First-principles data

At the revPBE level, MgAl2O4 spinel shows a V/N of 10 Å³/atom. In the lab, it shows a volume of 9.87 Å³/atom (diffraction).
According to PET-OMat (a learned potential that was trained on PBE), at its own relaxed structure and not DFT's, zinc-blende InAs (F-43m) has a V/N of 30 Å³/atom. Measurements on it find a volume of 27.79 Å³/atom (diffraction).
According to r2SCANh, Al has a compression modulus of 95 GPa. Experimentally, it has a bulk modulus of 75 GPa (pure, soft).
At the revPBE level, double perovskite Ca2AlNbO6 shows a high-frequency relative permittivity of 4.57.
According to r2SCAN+D3, antifluorite K2Te has a V/N of 44 Å³/atom. Experiment gives it a volume of 46.50 Å³/atom (diffraction).
At the CAM-B3LYP level, vaesite (NiS2) (geometry optimized with r2SCAN) shows a computed minimum direct band gap of 5.38 eV.
According to HSEsol, rock-salt LiBr (Fm-3m) has a frequency of the q = 0 transverse optical mode of 172 cm-1. Measurements on LiBr (Fm-3m) find a zone-centre TO phonon of 170.9 cm⁻¹ (300 K).
At the BLYP level, LaCu2 (P6/mmm, #191) shows a V/N of 22 Å³/atom. As measured, LaCu2 (P6/mmm) has a volume of 20.81 Å³/atom (diffraction).
According to DFT (LDA), K3CdB5O10 (P21/c, #14) (remark: it relaxed far from the starting structure) has a length of lattice vector a of 7.323 Å, a b of 18.386 Å, a length of lattice vector c of 8.264 Å and a lattice angle β of 120.21 deg.
At the DFT-HSE06 level, NdB6 (Pm-3m, #221) shows an elastic stiffness c33 of 490 GPa, an elastic stiffness c44 of 70.2 GPa and an elastic stiffness c66 of 70.2 GPa. When it is measured, the C44 is 59 GPa (single crystal, 200 K, ultrasonic).
At the r2SCAN0 level, Rb2ZrF6 (P-3m1) (remark: the highest of several in any direction) shows a long-wavelength LO phonon frequency ωLO of 597 cm-1.
At the PBE+D3 level, alpha-V2O5 (Pmmn, #59) shows a heat of formation of -2.2 eV per atom. In the lab, V2O5 (Pmmn) shows a formation enthalpy of -370.6 kcal/mol (298.15 K).